| compound | symmetry | system | method | result | lab value |
|---|---|---|---|---|---|
| NaCl-type BaO | - | (001) biaxial strain, ε<sub>∥</sub> = +2.4%, ε<sub>⊥</sub> = 0 | DFT-LDA | lowest optical phonon at the zone centre (negative if imaginary) 17.00 cm⁻¹; mean electronic relative permittivity 4.264; long-wavelength refractive index (mean over directions) 2.065; birefringence (extraordinary less ordinary index) 0.016 | unstrained BaO (Fm-3m): electronic permittivity 3.83, refractive index 1.98 (at 589 nm, made by fusion) |
| Cu<sub>2</sub>InGaSe<sub>2</sub>S<sub>2</sub> | #42 | -0.75% uniaxial deformation along [010] | r2SCAN meta-GGA | lowest optical phonon at the zone centre (negative if imaginary) 61.74 cm⁻¹ | - |